Calculated properties

Co3Ni4H3 (space group R-3m) was studied in r2SCAN, where its net magnetic moment equals 0.4 μB/atom.

Within r2SCAN, orthorhombic YSr2O3 (space group Immm) is found to have a shear modulus of 52 GPa and a Young's modulus of 130 GPa.

Experimentally, NiLiPO4 (Pnma) has an optical gap of 5.1 eV (powder, main absorption edge in diffuse reflectance). olivine-type NiLiPO4 was studied in HSE06, where its calculated least direct gap equals 5.63 eV, its density equals 3.87 g/cm³ and its energy above competing phases equals -7 meV/atom.

Within r2SCAN, orthorhombic Sr2SbF (space group Cmce) is found to have a net magnetic moment of 0.0 μB/atom.

Within HSE06, orthorhombic BeCdSe2 (space group Pna2_1) is found to have a calculated band gap of 2.8 eV.

Within r2SCAN, triclinic PrCs3N2 (space group P-1) is found to have a volume of 60 Å³/atom.

In the lab, FeSmO3 (orthoferrite, Pnma) shows a saturation moment per atom of 0.0082 μB (in a saturating field, weak ferromagnetic moment of canted antiferromagnet). rhombohedral FeSmO3 (space group R3c) was studied in r2SCAN (remark: 4f moments left out), where its net magnetic moment equals 0.0 μB/atom.

Within r2SCAN, monoclinic BaClF5 (space group P2_1/m) is found to have a volume of 15 Å³/atom.

orthorhombic Ti3SrO4 (space group Ccc2) was studied in r2SCAN+U, where its density equals 4.68 g/cm³ and its energy above competing phases equals 228 meV/atom.

rhombohedral Al3Mg3N5 (space group R3m) was studied in G₀W₀@r2SCAN, where its least direct gap by G0W0 from r2SCAN equals 3.38 eV and its excess of the least direct gap over the band gap by G0W0 from r2SCAN equals 0.00 eV.

orthorhombic ScSi3N5 (space group Pnma) was studied in r2SCAN, where its calculated least direct gap equals 3.07 eV.

triclinic Zr3Ca5Ge6SiTeO28 (space group P1) was studied in r2SCAN, where its density equals 5.07 g/cm³, its energy above competing phases equals 32 meV/atom and its cohesive energy equals 5.73 eV/atom.

Within r2SCAN, tetragonal V4La2Li3O12 (space group P4_2/mmc) is found to have a volume of 11 Å³/atom.

tetragonal CoMnSi3 (space group P-4c2) was studied in r2SCAN, where its density equals 5.55 g/cm³, its energy above competing phases equals 129 meV/atom and its cohesive energy equals 4.64 eV/atom.

Measurements on BeF2 (amorphous, glass) find a density of 1.99 g/cm³. Within r2SCAN0, monoclinic BeF2 (space group P2_1/c) is found to have a calculated least direct gap of 11.89 eV, a density of 2.17 g/cm³ and an energy above competing phases of 5 meV/atom.

Within r2SCAN, monoclinic Zr3GaN5 (space group C2/m) is found to have a calculated band gap of 0.9 eV.